Calculated properties

## RbNaBa2P2 [No. 115]
HSE06 hybrid DFT results
V/N: 36 Å³/atom

## Mg2CdZn2Se5 [No. 119]
LMBJ results
hole effective mass mh* harmonically averaged over directions: 0.578 mₑ

## rocksalt tin monosulfide
r2SCAN meta-GGA results
V/N: 24 Å³/atom
experiment: volume = 24.39 Å³/atom (diffraction)

## beta-gallium(III) selenide [No. 9], +1% uniaxial strain along [010]
HSE06 hybrid DFT results
V/N: 26 Å³/atom
experiment: unstrained Ga2Se3 (Cc): volume = 24.56 Å³/atom (diffraction)